Experimentally, SnO (P4/nmm) has an optical gap of 4.2 eV (nanostructure, 1 layer, electron energy-loss onset). According to vdW-DF, a 2D form of alpha-SnO (space group P4/nmm, tetragonal) (2-layer stack) has a theoretical VBM–CBM gap of 1.93 eV.
At the HSE06@PBE level, YInB2N4 (space group Cm, monoclinic) shows a theoretical VBM–CBM gap of 1.86 eV.
As measured, bulk TiGa3 (tetragonal, I4/mmm) has a band gap of 0 eV (a metal, no gap). At the r²SCAN+SOC level, TiGa3 (111) (space group Pm-3m, cubic) (9.1 Å thick) shows a theoretical VBM–CBM gap of 0.00 eV.
According to PBEsol, CuPt (110) (space group P4/mmm, tetragonal) (3.9 Å thick) has a theoretical VBM–CBM gap of 0.00 eV.
According to PBE, a (10-10) film of TaNbC2 (about 8 Å thick, with P for the outermost C) has a theoretical VBM–CBM gap of 0.00 eV.
According to LDA, CoAgAl2 (110) (space group P4/mmm, tetragonal) (4.1 Å thick) has a theoretical VBM–CBM gap of 0.00 eV.
At the PBE0 level, SrCaF4 (space group P4/mmm, tetragonal) shows a theoretical VBM–CBM gap of 9.61 eV.
At the PBE+D3(BJ) level, a 2D form of HfSnSe4 (space group C2/m, monoclinic) (1 ML) shows a theoretical VBM–CBM gap of 0.60 eV.
According to HSE06, ScAlN2 (10-10) (space group R-3m, rhombohedral) (4.4 Å thick) has a theoretical VBM–CBM gap of 1.02 eV.
At the HSE06@PBE level, Mg2ZnO3 (space group C2/m, monoclinic) shows a theoretical VBM–CBM gap of 4.65 eV.
According to r2SCAN, Ba2ZrPbO6 (space group P4/mmm, tetragonal) has a theoretical VBM–CBM gap of 0.87 eV.
At the r2SCAN level, a (100) film of TiNiSi2 (about 8 Å thick (on the ordered crystal's own axes), with Hf for the outermost Ti) shows a theoretical VBM–CBM gap of 0.00 eV.
When Si0.5Ge0.5 (alloy, amorphous) is measured, the optical gap is 1.43 eV (film, hydrogenated a-Si,Ge:H, about 50 at.% Ge, magnetron sputtered, Tauc plot). At the GLLB-SC level, SiGe (0001) (space group R-3m, rhombohedral) (6.4 Å thick hydrogen-passivated film) shows a theoretical VBM–CBM gap of 2.28 eV.
According to LDA, Sc3InAlN5 (110) (space group I4mm, tetragonal) (6.7 Å thick) has a theoretical VBM–CBM gap of 0.96 eV.
When InGaP2 (phase not stated) is measured, the band gap is 1.83 eV (p-type layer in tandem cell). At the HSE06@PBE level, InGaP2 (100) (space group Pmn21, orthorhombic) (4.0 Å thick) shows a theoretical VBM–CBM gap of 2.51 eV.
At the WC level, Al2GaAs3 (space group P1) shows a theoretical VBM–CBM gap of 1.00 eV.
According to RPBE, Ni3RhCu2Al2 (space group Fmm2, orthorhombic) has a theoretical VBM–CBM gap of 0.00 eV.
At the PBE level, TaNbGa6 (110) (space group Cmme, orthorhombic) (11.5 Å thick) shows a theoretical VBM–CBM gap of 0.00 eV.
Experiment gives MoO3 (Pnma) an optical gap of 3.05 eV. At the LDA level, molybdite (MoO3) shows a theoretical VBM–CBM gap of 1.66 eV.
According to PBE, the (010) surface of Fe3CoPdNi (space group Amm2) (5.6 Å film) has a theoretical VBM–CBM gap of 0.00 eV.
As measured, Mg0.5Zn0.5O (alloy) has a band gap of 4.5 eV (film, metastable solid solution). At the PBE+D3 level, the (11-20) surface of MgZnO2 (space group P3m1) (9.8 Å film) shows a theoretical VBM–CBM gap of 2.11 eV.
According to PBE, Cs4SnTe3S (space group R3m, rhombohedral) has a theoretical VBM–CBM gap of 1.39 eV.
According to PBEsol+U, a thin (001)-oriented layer of CaGe (thickness ~8 Å, La replacing the outermost Ca atoms) has a theoretical VBM–CBM gap of 0.00 eV.
According to vdW-DF2, LiPS3 (space group C2/m, monoclinic) has a theoretical VBM–CBM gap of 1.76 eV.
At the HSE06 level, a 2D form of Ge4H shows a theoretical VBM–CBM gap of 0.76 eV.
According to HSE06@PBE, a 2D form of In2SeS (space group P3m1, trigonal) (2-layer stack) has a theoretical VBM–CBM gap of 1.92 eV.
According to PBEsol, a thin (10-10)-oriented layer of SnCu (thickness ~11 Å, Pt replacing the outermost Sn atoms) has a theoretical VBM–CBM gap of 0.00 eV.
Experiment gives bulk LaAlO3 (perovskite, R-3c) a band gap of 5.6 eV. At the PBE level, the (11-20) surface of rhombohedral LaAlO3 (space group R-3c) (8.1 Å film) shows a theoretical VBM–CBM gap of 3.69 eV.
At the WC level, the (001) surface of NiH (space group Fm-3m) (11.2 Å film) shows a theoretical VBM–CBM gap of 0.00 eV.
At the HSE06 level, beta-Ge3N4 (0001) (space group P63/m, hexagonal) (7.7 Å thick) shows a theoretical VBM–CBM gap of 1.98 eV.
Experiment gives bulk Nb (Im-3m) a band gap of 0 eV (a metal, no gap). At the PBE level, bcc Nb (001) (21.5 Å thick) shows a theoretical VBM–CBM gap of 0.00 eV.
At the r2SCAN level, TiNbCu4 (110) (space group Amm2, orthorhombic) (3.8 Å thick) shows a theoretical VBM–CBM gap of 0.00 eV.